{"compound": "Zr8Fe3Ni", "space_group": "P422", "method": "EAM (force field)", "remark": "doubtful: it relaxed to a cell whose proportions differ from the given one's by over 8%", "volume [Å³ per atom]": 18.0}
{"compound": "PtAl₄Si", "space_group": "R3̄m", "method": "PET-OMAD-S (machine-learned potential)", "volume [Å³ per atom]": 17.3}
{"compound": "Ga₂AlP₂As", "space_group": "P3̄m1", "method": "DFT-r2SCAN", "volume [Å³ per atom]": 17.3}
{"compound": "Y₂S₂Se", "space_group": "Immm", "method": "DFT (LDA)", "volume [Å³ per atom]": 25.9}
{"compound": "TaNbMo", "space_group": "Imma", "method": "DFT-PBEsol", "volume [Å³ per atom]": 17.4}
{"compound": "BeCdO2", "space_group": "I-42d", "system": "at 3 GPa", "method": "DFT-r2SCAN", "volume [Å³ per atom]": 10.1}
{"compound": "Be₄CdSSe₄", "space_group": "Imm2", "method": "PET-OMAD-S (machine-learned potential)", "volume [Å³ per atom]": 18.2}
{"compound": "Hg₄Se₃S", "space_group": "Amm2", "system": "-4.5% [010] uniaxial strain", "method": "Stillinger-Weber (force field)", "volume [Å³ per atom]": 29.0}
{"compound": "Sr₄Te₃", "space_group": "R3̄m", "method": "PET-MAD-S 1.6 (machine-learned potential)", "volume [Å³ per atom]": 41.9}
{"compound": "Zr₂MoC₂N", "space_group": "P3̄m1", "method": "MS2", "volume [Å³ per atom]": 11.7}
{"compound": "ZrPtS3Se", "space_group": "Cm", "method": "rev-vdW-DF2", "volume [Å³ per atom]": 21.3}
{"compound": "V₂AlC MAX phase", "space_group": "P6₃/mmc", "system": "-1.5% isotropic strain within the (101̄0) plane", "method": "HISS", "volume [Å³ per atom]": 11.2}
{"compound": "ScAgZnAl", "space_group": "F-43m", "system": "+1% biaxial strain in the (001) plane", "method": "DFT (LDA)", "volume [Å³ per atom]": 16.1}
{"compound": "LaNbO₄", "space_group": "I4₁/a", "system": "-1.5% [001] uniaxial strain", "method": "DFT-r2SCAN", "volume [Å³ per atom]": 14.0, "lab value": "unstrained LaNbO4 (C2/c): volume = 13.85 Å³/atom (diffraction)"}
{"compound": "PtNi", "space_group": "R3̄m", "system": "-0.5% isotropic strain within the (112̄0) plane", "method": "SevenNet-l3i5 (machine-learned potential)", "volume [Å³ per atom]": 13.4}
{"compound": "Au₂P₂TeSe₃", "space_group": "P1", "method": "BEEF-vdW", "volume [Å³ per atom]": 26.9}